Simulation summary

Au2P2TeSe3 (P1, no. 1) by vdW-DF-cx → density of states within about 0.2 eV of the Fermi level 0.255 states/eV per atom
TaAlC2 (P4/mmm) by HSE → density of states within about 0.2 eV of the Fermi level 0.134 states/eV per atom, shear modulus (Hill average) 195.6 GPa, Young's modulus (Hill average) 476.6 GPa, elastic constant C11 557.0 GPa, elastic constant C12 149.6 GPa, elastic constant C13 152.1 GPa
SrMn2Sb2 (P-3m1), +2% biaxial strain in the (0001) plane by HISS (remark: not the ground state; doubtful: it relaxed to a cell whose proportions differ from the given one's by over 8%) → computed band gap 0.47 eV
SnWS2Se2 (R3m, no. 160) by LDA → density of states within about 0.2 eV of the Fermi level 0.330 states/eV per atom
SnCd2SiP4 (I-4, no. 82) by PET-OMat-S (machine-learned potential) → volume 23.9 Å³/atom
PbBeN2 (I-42d, no. 122) by r²SCAN → computed smallest direct gap 0.488 eV
AlCaNaH6 (F-43m, no. 216) by r²SCAN → formation energy -0.35 eV/atom
SnSe (tin selenide) (P3m1, no. 156), under biaxial strain of -2.4% in the (0001) plane by rVV10 (remark: doubtful: it relaxed to a cell whose proportions differ from the given one's by over 8%) → volume 30.2 Å³/atom; vs expt.: unstrained SnSe (Fm-3m): volume = 27.27 Å³/atom (diffraction)
Mg2Cd3STe4 (R3m, no. 160) by GGA-PBEsol (remark: without LO-TO splitting) → highest zone-center phonon frequency 354 cm-1
PtHf3Se6Te2 (P2/m, no. 10) by MN12-SX → computed band gap 0.39 eV
RhCr3 (Pm-3m, no. 221) by r²SCAN (remark: doubtful: a missing or small moment may come from starting with too little spin, or none) → formation energy 0.39 eV/atom
Ga4InP3As2 (R3m, no. 160) by r²SCAN → mean electron effective mass 0.12 m_e